{"formula": "Y2P4O13", "sg": "C2/c", "xc": "r2SCAN meta-GGA", "shear modulus μ [GPa]": 39, "E-modulus [GPa]": 96}
{"formula": "Co20Al3B6", "sg": "Fm-3m", "measured": "ordered moment = 0.6 μB (for Co, thermomagnetic measurement), saturation moment per atom = 0.41 μB (Cr23C6 type)", "xc": "r2SCAN meta-GGA", "maximum local moment m_max [μ_B]": 1.51, "magnetic polarization J [T]": 0.96, "magnitude of the spin polarization at the Fermi level [%]": 41, "energy by which FM order is favored over the best competing order [meV per magnetic atom]": 56}
{"formula": "Ca₄AsBr₅", "sg": "C2/m, monoclinic", "xc": "diffusion Monte Carlo on cohesion (with LDA's fixed nodes)", "DMC cohesive energy [eV per atom]": 3.90}
{"formula": "Mo₂O₃", "sg": "R3̄c, rhombohedral", "xc": "r²SCAN+U", "bulk modulus K [GPa]": 196}
{"formula": "LaPu₂O₆", "sg": "Immm, orthorhombic", "xc": "r2SCAN meta-GGA", "maximum local moment m_max [μ_B]": 3.29, "magnetic polarization J [T]": 0.00, "magnitude of the spin polarization at the Fermi level [%]": 0.00, "energy by which FM order is favored over the best competing order [meV per magnetic atom]": -7}
{"formula": "ThNi2In2", "sg": "P21/m", "xc": "r2SCAN meta-GGA", "mean atomic volume [Å^3/atom]": 19.9}
{"formula": "SrV₁₀O₁₅", "sg": "Cmce, orthorhombic", "case": "double counting: fixed, bands: r2scan, kelvin: 600", "xc": "r²SCAN+DMFT at 600 K with a fixed double counting, paramagnetic", "charge gap of the paramagnetic DMFT solution [eV]": 0.0, "largest long-lived local moment along one axis in paramagnetic DMFT [μ_B]": 1.95, "largest equal-time local moment along one axis in DMFT [μ_B]": 2.22}
{"formula": "Al₂Se₂S", "sg": "Cc, monoclinic", "xc": "r2SCAN meta-GGA", "shear modulus μ [GPa]": 24, "E-modulus [GPa]": 57}
{"formula": "LaCo₂GeN", "sg": "Cmcm, orthorhombic", "xc": "r2SCAN meta-GGA", "net magnetic moment μ [Bohr magnetons per atom]": 0.00}
{"formula": "ZnSnAsP", "sg": "Cc, monoclinic", "case": "(223̄) facet", "xc": "r²SCAN+rVV10", "surface energy σ [J m-2]": 0.92}
{"formula": "perovskite DyVO₃", "xc": "r²SCAN+U", "mass density [g cm⁻³]": 7.72}
{"formula": "FeSbTe", "sg": "P2₁/c, monoclinic", "case": "(111̄) facet", "xc": "r2SCAN meta-GGA", "work function [eV]": 4.75}
{"formula": "Rh₇Pt", "sg": "Fm3̄m, cubic", "xc": "r2SCAN meta-GGA", "net magnetic moment μ [Bohr magnetons per atom]": 0.00}
{"formula": "Sc₃Al", "sg": "P6₃/mmc, hexagonal", "xc": "r2SCAN meta-GGA", "bulk modulus K [GPa]": 69}
{"formula": "AgFe(SeO4)2", "sg": "C2/m", "case": "(10-1) surface", "xc": "r²SCAN+U", "surface energy σ [J m-2]": 0.39}
{"formula": "MgMnTi₂O₆", "sg": "R3, rhombohedral", "xc": "r²SCAN with spin-orbit coupling in second variation", "r2SCAN m_orb at the site with the largest local moment [μ_B]": -0.002}